As measured, AlAs (F-43m) has a volume of 22.67 Å³/atom (diffraction). According to WC, zinc-blende aluminium arsenide has a cell volume per atom of 23.2 A^3/atom.